Calculated properties

PET-OMat-S (machine-learned potential) gives MgMnPt4Au2N2 in I4/mmm (remark: not the ground state; without LO-TO splitting) a top zone-centre optical mode of 573 cm⁻¹.
HSE03 predicts that Ti$_5$Pd in Cmmm (remark: without LO-TO splitting) has a top zone-centre optical mode of 284 cm⁻¹.
DFT-HSE06 gives Mg$_2$AgGaTe$_4$ in I$\bar{4}$2m (+1.5% uniaxial strain along [001]) (remark: without LO-TO splitting) a top zone-centre optical mode of 260 cm⁻¹.
DFT-r2SCAN predicts that MgBeZn$_2$Se$_4$ in R3m (remark: without LO-TO splitting) has a top zone-centre optical mode of 528 cm⁻¹.
DFT-PBEsol gives Sr$_2$OsO$_6$ in P$\bar{3}$ (remark: without LO-TO splitting) a top zone-centre optical mode of 803 cm⁻¹.
DFT-PBEsol predicts that LaPdSi in P$\bar{6}$m2 (+2.4% uniaxial strain along [1-100], other dimensions held) (remark: without LO-TO splitting) has a top zone-centre optical mode of 289 cm⁻¹.
DFT-PBEsol predicts that Cd$_2$SeTe in Pmc2$_1$ (remark: without LO-TO splitting) has a top zone-centre optical mode of 182 cm⁻¹.
DFT-r2SCAN predicts that BaCaC₄N₄S₄ in #5 (remark: without LO-TO splitting) has a top zone-centre optical mode of 2101 cm⁻¹.
DFT-PBEsol gives MgCd$_3$Zn$_2$Se$_6$ in P3m1 (+2.4% biaxial strain in the (11-20) plane, other dimensions held) (remark: without LO-TO splitting) a top zone-centre optical mode of 285 cm⁻¹.
DFT-r2SCAN predicts that Cd$_4$SnSiO$_8$ in I$\bar{4}$ (remark: without LO-TO splitting) has a top zone-centre optical mode of 880 cm⁻¹.
PET-OMat-S (machine-learned potential) predicts that Ru2TiCN2 in I4/mmm (remark: without LO-TO splitting) has a top zone-centre optical mode of 784 cm⁻¹.
DFT-PBEsol predicts that In$_2$Sc$_3$N$_5$ in C2/m (on the lattice of Y2Sc3N5) (remark: without LO-TO splitting) has a top zone-centre optical mode of 541 cm⁻¹.
PET-OMAD-S (machine-learned potential) predicts that WGe$_2$ in I4/mmm (+1.5% uniaxial strain along [100], other dimensions held) (remark: without LO-TO splitting) has a top zone-centre optical mode of 256 cm⁻¹.
SevenNet-l3i5 (machine-learned potential) predicts that InSnSb in P3m1 (remark: without LO-TO splitting) has a top zone-centre optical mode of 110 cm⁻¹.
DFT-PBEsol gives AgH in P6$_3$/mmc (remark: without LO-TO splitting) a top zone-centre optical mode of 992 cm⁻¹.
DFT-r2SCAN predicts that GaAl$_6$As$_5$P$_2$ in R3m (remark: without LO-TO splitting) has a top zone-centre optical mode of 450 cm⁻¹.
PET-MAD-S 1.6 (machine-learned potential) gives Sb$_2$B$_3$P$_4$As in R3m (remark: without LO-TO splitting) a top zone-centre optical mode of 711 cm⁻¹.
PET-OMat-S (machine-learned potential) gives HfTaMg2 in P4/mmm (remark: without LO-TO splitting) a top zone-centre optical mode of 290 cm⁻¹.
PET-MAD-S 1.6 (machine-learned potential) predicts that TaReMoP$_3$ in Cm (remark: without LO-TO splitting) has a top zone-centre optical mode of 406 cm⁻¹.
DFT-PBEsol gives La3LuNa4O4 in I4mm (remark: without LO-TO splitting) a top zone-centre optical mode of 520 cm⁻¹.
GFN1-xTB (tight binding) gives 3R-MoSSe in R3m (remark: doubtful: it relaxed to a cell whose proportions differ from the given one's by over 8%; without LO-TO splitting) a top zone-centre optical mode of 361 cm⁻¹. In the lab, MoSSe (P3m1) shows a highest zone-centre phonon of 442 cm⁻¹ (film, 1 layer, 10 K, Raman).
DFT-PBEsol predicts that NbPdSi in Pnma (remark: without LO-TO splitting) has a top zone-centre optical mode of 397 cm⁻¹.
DFT-r2SCAN predicts that hexagonal MnCoGe (remark: without LO-TO splitting) has a top zone-centre optical mode of 300 cm⁻¹.
DFT-r2SCAN predicts that SrCaAu$_2$Zn in Imm2 (+1% uniaxial strain along [001]) (remark: without LO-TO splitting) has a top zone-centre optical mode of 159 cm⁻¹.